Calculated properties

formula, space group, case, experiment, method, remark, result
2H-gallium antimonide, -, -, -, PBE, -, volume 29.9 Å³/atom
ordered GaAs0.25Sb0.75, "P-4m2, #115", -, -, revPBE, doubtful: it includes the strain energy of another functional's geometry, formation energy -0.21 eV/atom
GaAlO3, R-3c, -, -, MACE-MPA-0 (machine-learned potential), without LO-TO splitting, highest zone-center phonon 671 cm-1
ordered Mg0.6Zn0.4O, "R-3m, #166", -, -, PBEsol, without LO-TO splitting, highest zone-center phonon 643 cm-1
W4Ta3, "I4mm, #107", fixed W4Mo3 cell, -, PBEsol, -, mean distance to the nearest neighbour 2.642 Å; mean distance from the Ta site to its 12 nearest neighbours 2.862 Å
LaAgTi2O6, "P4/mmm, #123", -, -, MACE-MPA-0 (machine-learned potential), -, lowest optical phonon at the zone centre (negative if imaginary) 40.20 cm⁻¹
InAl3As3Sb, Ima2, on the lattice of GaAl3As3Sb, -, PBEsol, -, hole mass (harmonic mean over directions) 0.249 m_e
Ru3Ga4, "C2/m, #12", +1% biaxial strain parallel to (100), -, PET-MAD-S 1.6 (machine-learned potential), -, volume 16.4 Å³/atom
InGa5P5As, "P3m1, #156", uniaxial strain ε = -1% along [0001], -, PET-MAD-S 1.6+D3(BJ) (machine-learned potential), -, "energy relative to the unstrained cell 0.963 meV/atom; uniaxial stress, positive in tension -1.456 GPa"
ordered Ba0.5Sr0.5CuO2, "Amm2, #38", "under uniaxial strain of +1.6% in the [100] direction, other dimensions fixed", -, PBE, -, mean distance to the nearest neighbour 2.079 Å; shortest distance from Cu to its first shell of neighbours 1.879 Å; longest distance from Cu to its first shell of neighbours 2.067 Å
CoNiSi4, "R-3m, #166", -, -, PBEsol, -, formation energy -0.56 eV/atom
rock-salt VH, Fm-3m, -, -, r2SCAN, without LO-TO splitting, highest zone-center phonon 1059 cm-1
LaLuO3, P21/m, -, -, PBEsol, -, shortest distance from O to its first shell of neighbours 2.161 Å; longest distance from O to its first shell of neighbours 2.453 Å
rutile niobium dioxide, -, -, NbO2 (I41/a): volume 11.59 Å³/atom (diffraction), r2SCAN, -, volume 11.8 Å³/atom
GaSbCl, "P-3m1, #164", -, -, LDA, doubtful: it includes the strain energy of another functional's geometry, formation energy -0.24 eV/atom
AgAlSSe, "Cc, #9", -1.5% biaxial strain parallel to (010), -, PBE, -, calculated band gap 1.51 eV
Pt4Au3, "R3m, #160", uniaxial strain ε = +1% along [0001], -, LDA, -, mean transverse strain -0.342 %
GaAlBN3, "Cmcm, #63", -, -, HSE06@PBE, -, calculated smallest direct gap 3.597 eV
Na2H6SnS6, -, two-dimensional crystal, -, PBEsol, -, height between the outermost atoms 4.752 Å; lattice constant a 7.266 Å; mean distance from the S site to its first shell of neighbours 1.357 Å
HfV2TiSi8, Cm, on the lattice of HfZr2TiSi8, -, r2SCAN, -, mean distance to the nearest neighbour 2.557 Å; mean distance from the V site to its 10 nearest neighbours 2.749 Å
TiSSe, "P63mc, #186", -, -, PBE+D3(BJ), doubtful, density of states within about 0.2 eV of the Fermi level 0.239 states/eV per atom
CoSb2Te4, -, "two-dimensional crystal, strained -1.5% along both in-plane axes", -, PBE, -, mean distance to the nearest neighbour 2.832 Å; height between the outermost atoms 10.62 Å; shortest distance from Sb to its first shell of neighbours 2.955 Å; longest distance from Sb to its first shell of neighbours 3.231 Å
PbSi5, "P3m1, #156", uniaxial strain ε = -1.2% along [0001], -, PBEsol, -, calculated band gap 0.00 eV
K5PS4Cl2, Amm2, -, -, PBE, -, volume 32.1 Å³/atom
zinc-blende GaP, F-43m, -, band gap 2.26 eV (300 K), B3PW91, "doubtful: the step to a band edge, which was taken from another method's bands, may not hold here", calculated band gap 2.72 eV
Pb2CuTeO6, "I4/m, #87", "biaxially strained by +2% in the (001) plane, cell otherwise fixed", -, HSE06, -, magnetic moment 0.10 μB/atom
CsGaOTe, Pmm2, -, -, PBE, -, density of states within about 0.2 eV of the Fermi level 0.187 states/eV per atom; mean Fermi velocity 9.077 10⁵ m/s
ordered SbSBr0.25I0.75, "Pm, #6", uniaxial strain ε = +1% along [001], -, HSE06@PBE, "doubtful: the step to a band edge, which was taken from another method's bands, may not hold here", calculated band gap 2.21 eV
ordered Zr0.5Ti0.5S2, "P-6m2, #187", -, -, PBE+D3(BJ), -, formation energy -1.34 eV/atom
CsBrF6 (cesium hexafluorobromate), "R-3, #148", -, -, PBE0@PBE, -, calculated band gap 6.14 eV
CaI2 (calcium iodide), "P63mc, #186", -, -, PBE+D3(BJ), without LO-TO splitting, highest zone-center phonon 227 cm-1
ordered W0.5Mo0.5N, "P-3m1, #164", -, -, LDA, "doubtful: the cells may differ in a second way, such as a distortion that only some of them made, so their differences needn't come from the stated change", density 13.10 g/cm³; mean distance to the nearest neighbour 2.157 Å